DFT results

According to MACE-MPA-0+D3(BJ) (machine-learned potential), GdScO3 (space group Pnma) (+2% biaxial strain in the (001) plane) has an atomic volume of 12.8 Å³/atom. Measurements on unstrained GdScO3 (Pnma) find a volume of 12.47 Å³/atom (diffraction).
At the PBE level, LuTaO4 (space group P2/c) (remark: doubtful) shows an atomic volume of 12.7 Å³/atom. As measured, it has a volume of 11.92 Å³/atom (diffraction).
At the r²SCAN level, NiAs-type CuSn shows an atomic volume of 18.6 Å³/atom. In experiments on it, the volume is 19.33 Å³/atom (diffraction).
At the LDA level, wurtzite lithium fluoride (space group P63mc) shows an atomic volume of 9.7 Å³/atom. Experimentally, LiF (Fm-3m) has a volume of 8.17 Å³/atom (diffraction).
According to GFN1-xTB (tight binding), rhombohedral Sn3Ge6Si (space group R3m) (biaxially strained by -0.5% in the (0001) plane) has an atomic volume of 26.3 Å³/atom.
At the PET-OMat-S (machine-learned potential) level, RbAgAu6S4 (space group Cm) shows an atomic volume of 27.6 Å³/atom.
According to MS2, tetragonal CdZnTe2 (space group P-4m2) has an atomic volume of 30.9 Å³/atom.
At the PBE level, TiVC2 (space group R-3m) (+2% biaxial strain in the (11-20) plane) shows an atomic volume of 9.8 Å³/atom.
According to vdW-DF, 3R-gallium selenide has an atomic volume of 28.3 Å³/atom. When GaSe (P63/mmc) is measured, the volume is 24.24 Å³/atom (diffraction).
According to PBEsol, monoclinic silver tellurite (space group C2/m) has an atomic volume of 18.3 Å³/atom. Measurements on Ag2TeO3 (P21/c) find a volume of 15.13 Å³/atom (diffraction).
At the PBE level, monoclinic AuGaO3 (space group C2/c) shows an atomic volume of 12.8 Å³/atom.
At the PET-OMat-S (machine-learned potential) level, tetragonal sodium bismuth sulfide (space group I41/amd) (biaxially strained by +2% in the (001) plane) shows an atomic volume of 24.7 Å³/atom.
According to PBEsol+D3(BJ), rhombohedral bismuth (space group R-3m) has an atomic volume of 32.6 Å³/atom. In the lab, it shows a volume of 35.38 Å³/atom (diffraction).
At the PBE level, tetragonal BaPdO2 (space group P4/mmm) shows an atomic volume of 16.8 Å³/atom.
At the r²SCAN level, orthorhombic Mg3Cd3Zn2O8 (space group Pmm2) (biaxially strained by +3% in the (001) plane) shows an atomic volume of 11.3 Å³/atom.
At the PBEsol level, Hf3Ni (space group P63/mmc) (at 5 GPa) shows an atomic volume of 17.7 Å³/atom.